Computed values

## zinc-blende CdSe (space group F-43m, cubic)
MACE-MPA-0 (machine-learned potential) results
remark: without LO-TO splitting
highest zone-center phonon frequency: 146 cm⁻¹
lab value: zone-centre TO phonon = 169 cm⁻¹ (zincblende, 300 K)

## ordered HgS0.2Se0.8 (space group R3m, rhombohedral), +1% uniaxial strain parallel to [0001]
PET-MAD-S 1.6 (machine-learned potential) results
volume: 29.1 Å³ per atom

## HfO5W (space group Pmm2, orthorhombic)
HSE06@PBE results
theoretical smallest direct gap: 3.187 eV

## IrCo2Ag (space group P3m1)
revPBE results
remark: doubtful: it includes the strain energy of another functional's geometry
formation energy: 0.21 eV per atom

## Cr2FeSe4 (space group C2/m, monoclinic), +3% (010) biaxial strain, out-of-plane dimension fixed
LDA results
mean distance to the nearest neighbour: 2.365 Å
shortest distance from Se to its first shell of neighbours: 2.334 Å
longest distance from Se to its first shell of neighbours: 2.636 Å

## alpha-cristobalite SiO2 (space group P41212)
WC results
remark: doubtful: it includes the strain energy of another functional's geometry
energy relative to the C2221 structure: -1.44 meV/atom

## BaCaHf2O6 (space group P4/mmm)
PBE results
density: 7.320 g/cm³
lattice constant a: 4.151 Å

## F6HfLi2 (space group P-31m, trigonal)
r2SCAN results
remark: doubtful
hole mass (harmonic mean over directions): 2.159 m_e

## Sb2Sn3Te6 (space group C2/m, monoclinic), +1.5% (010) biaxial strain, out-of-plane dimension fixed
PBEsol results
density of states within about 0.4 eV of the Fermi level: 0.350 states/eV per atom
energy relative to the unstrained cell: 4.542 meV/atom
mean in-plane stress, positive in tension: 1.520 GPa

## CrTe2Tl (space group P4/mmm, tetragonal)
LDA results
net magnetic moment: 1.04 μB per atom

## O6ScSr2Ta (space group Amm2, orthorhombic)
PBE results
theoretical smallest direct gap: 1.772 eV

## AlB2N3 (space group Cmcm, orthorhombic)
r²SCAN+rVV10 results
volume: 9.3 Å³ per atom

## ordered Sn0.25Ge0.75O2 (space group Cmmm, orthorhombic)
PBEsol results
remark: doubtful
static dielectric constant: 14.5

## NbP (space group Fm-3m, cubic)
SCAN results
volume: 16.3 Å³ per atom

## BrNa (space group Pm-3m, cubic)
PET-MAD-S 1.6 (machine-learned potential) results
elastic constant C11: 73.01 GPa
elastic constant C12: -0.75 GPa
elastic constant C44: -3.44 GPa

## ordered Sc0.5In0.5N (space group C2/m, monoclinic)
PET-MAD-S 1.6 (machine-learned potential) results
bulk modulus: 193 GPa

## La2O2Te (space group I4/mmm, tetragonal)
GW (G0W0@PBEsol) results
theoretical band gap: 3.13 eV

## CdSeTeZn (space group P3m1, trigonal), biaxially strained by -1% in the (0001) plane
PBEsol results
energy relative to the unstrained cell: 1.651 meV/atom
mean in-plane stress, positive in tension: -0.837 GPa

## BaHf2O6Pb (space group Cm, monoclinic)
PBEsol results
remark: doubtful: it relaxed to a cell whose proportions differ from the given one's by over 8%
formation energy: -2.98 eV per atom

## Ba3SrZr2O8 (space group Amm2), +3% uniaxial strain along [001]
PBEsol results
volume: 16.5 Å³ per atom

## Hf2NS (space group P4/mmm, tetragonal)
PBEsol results
volume: 14.0 Å³ per atom

## Au2Ge2LiNa (space group Imm2, orthorhombic), +2.4% (100) biaxial strain, out-of-plane dimension fixed
r2SCAN results
mean distance to the nearest neighbour: 2.714 Å
shortest distance from Li to its first shell of neighbours: 3.029 Å
longest distance from Li to its first shell of neighbours: 3.739 Å

## N2O3Ti3 (space group Cm, monoclinic), biaxially strained by -0.5% in the (010) plane
PET-OMAD-S (machine-learned potential) results
energy relative to the unstrained cell: 0.579 meV/atom
mean in-plane stress, positive in tension: -1.598 GPa

## O9Pb3SnTi2 (space group P4mm, tetragonal), biaxially strained by -2.4% in the (001) plane
HSE06 results
theoretical smallest direct gap: 3.648 eV

## AgAlCuPt (space group Pmmm, orthorhombic), -1.6% uniaxial strain parallel to [010]
PBEsol results
volume: 14.2 Å³ per atom

## CdNi2O4 (space group Fd-3m, cubic), biaxially strained by -0.75% in the (110) plane
SevenNet-0 (machine-learned potential) results
energy relative to the unstrained cell: -2.111 meV/atom
mean in-plane stress, positive in tension: -0.318 GPa

## ordered SnS1.25Se0.75 (space group Cm, monoclinic)
HSE06@PBE results
theoretical smallest direct gap: 1.292 eV
lab value: SnS1.25Se0.75 (alloy, P-3m1): optical gap = 1.71 eV (300 K, piezoreflectance)

## Ge3Pb (space group P63mc, hexagonal)
revPBE results
density of states within about 0.2 eV of the Fermi level: 0.177 states/eV per atom

## PtS3SeSn, isolated sheet, uniaxial strain of +6% parallel to the shortest primitive vector
MACE-MPA-0+D3(BJ) (machine-learned potential) results
energy relative to the unstrained cell: 28.77 meV/atom
uniaxial stress, positive in tension: 4.001 N/m

## La5YO9 (space group R3), +1.2% biaxial strain in the (0001) plane
PBE results
remark: doubtful
hole mass (harmonic mean over directions): 2.304 m_e

## O4SiTi (space group Pmma, orthorhombic), biaxially strained by +1.5% in the (001) plane
PET-OMat-S (machine-learned potential) results
energy relative to the unstrained cell: 2.550 meV/atom
mean in-plane stress, positive in tension: 1.309 GPa

## WV2ReS8 (space group Pmm2)
r²SCAN+D3(BJ) results
volume: 17.3 Å³ per atom